NbCu3 (Pm-3m) by DFT-PBEsol → density of states within about 0.2 eV of the Fermi level 1.723 states/eV per atom, mean Fermi velocity 2.037 10⁵ m/s
C (Fd-3m) by GFN1-xTB (tight binding) → computed band gap 6.04 eV [observed: band gap 5.47 eV (diamond)]
LuNbO4 (I41/amd) by PBE0 → computed band gap 6.36 eV
zinc-blende AlAs (F-43m), at 2 GPa by DFT-PBEsol → Poisson's ratio (Hill average) 0.286, longitudinal speed of sound in a polycrystal 5.935 km/s, transverse speed of sound in a polycrystal 3.251 km/s, elastic Debye temperature 383.7 K [observed: AlAs (F-43m) at ambient pressure: longitudinal speed of sound 5.7 km/s (approximate, derived from GaAs/AlAs superlattice line frequencies with elastic model, along growth axis, Raman folded acoustic phonons); AlAs (cubic, F-43m) at ambient pressure: Debye temperature 417 K (300 K); AlAs (zincblende, F-43m) at ambient pressure: Poisson's ratio 0.3]
B2NP (Cm) by DFT (LDA) → lowest optical phonon at the zone centre (negative if imaginary) 274.6 cm⁻¹
In$_{2}$NSb (P$\bar{4}$m2, No. 115) by WC → density of states within about 0.2 eV of the Fermi level 0.417 states/eV per atom, mean Fermi velocity 4.837 10⁵ m/s
NbTaC (P3m1, No. 156) by PET-OMat-S (machine-learned potential) → bulk modulus 220 GPa
ordered Cd$_{0.5}$Mg$_{0.5}$S (P3m1, No. 156) by DFT-PBEsol → volume 23.5 Å³ per atom
ZrHf$_{2}$CN$_{2}$ (P3m1, No. 156) by DFT-PBE → density of states within about 0.2 eV of the Fermi level 0.266 states/eV per atom
B1 silver chloride by GFN1-xTB (tight binding) → volume 21.7 Å³ per atom [observed: volume 21.33 Å³/atom (diffraction)]
MoP (P-6m2), +1.5% biaxial strain in the (10-10) plane by DFT-PBEsol → lowest optical phonon at the zone centre (negative if imaginary) 393.5 cm⁻¹, electron-phonon coupling constant λ 0.281, electrons' mean free path at 300 K 10.40 nm
zinc-blende gallium arsenide, +4.5% (001) biaxial strain by DFT-PBEsol (remark: doubtful) → mean in-plane stress, positive in tension 4.345 GPa
Sr$_{4}$SeO$_{3}$ (Pm$\bar{3}$m, No. 221) by DFT-PBE → hole mass (harmonic mean over directions) 0.768 m_e, shear modulus (Hill average) 42.55 GPa, Young's modulus (Hill average) 103.9 GPa, highest zone-centre vibration of the computed cell 275.4 cm⁻¹, Poisson's ratio (Hill average) 0.221, longitudinal speed of sound in a polycrystal 5.103 km/s
cubic lithium antimonide, under +1.8% shear between [001] and [110] by PBEsol+D3(BJ) → hole mass (harmonic mean over directions) 0.271 m_e, energy relative to the unstrained cell 0.974 meV/atom, shear stress 1.087 GPa
ordered Ga$_{0.5}$In$_{0.5}$Sb (C222, No. 21) by DFT-PBEsol → volume 24.8 Å³ per atom
ordered ZnS$_{0.5}$Se$_{0.5}$ (P3m1, No. 156), +0.8% (0001) biaxial strain by DFT (LDA) → computed smallest direct gap 1.350 eV
NbHf$_{3}$C$_{4}$ (Pm$\bar{3}$m, No. 221) by DFT (LDA) → formation energy -0.94 eV per atom
L12 AuAg3 (Pm-3m) by PET-OMAD-S (machine-learned potential) → shear modulus (Hill average) 41.59 GPa, Young's modulus (Hill average) 112.1 GPa, elastic constant C11 161.4 GPa, elastic constant C12 103.4 GPa, elastic constant C44 52.93 GPa, Poisson's ratio (Hill average) 0.348
diamond cubic silicon (Fd$\bar{3}$m, No. 227), at 4.5 GPa by DFT-PBEsol (remark: without LO-TO splitting) → highest zone-center phonon frequency 531 cm⁻¹ [observed: Si (diamond, Fd-3m) at ambient pressure: highest zone-centre phonon 519.5 cm⁻¹ (Raman)]
zinc silicon nitride (ZnSiN$_{2}$) (R$\bar{3}$m, No. 166), +2% (11$\bar{2}$0) biaxial strain by DFT (LDA) → computed smallest direct gap 2.433 eV
B2 GaIr, lattice parameters set to IrAl values by PET-OMAD-S (machine-learned potential) (remark: without LO-TO splitting) → highest zone-center phonon frequency 195 cm⁻¹
Hf2TiC3 (Immm) by DFT (r2SCAN) → density of states within about 0.2 eV of the Fermi level 0.124 states/eV per atom
calcite lutetium borate by WC → volume 11.2 Å³ per atom [observed: volume 11.31 Å³/atom (diffraction)]
ordered Hf$_{0.5}$Zr$_{0.5}$N (P4/mmm, No. 123) by LAK → density of states within about 0.4 eV of the Fermi level 0.305 states/eV per atom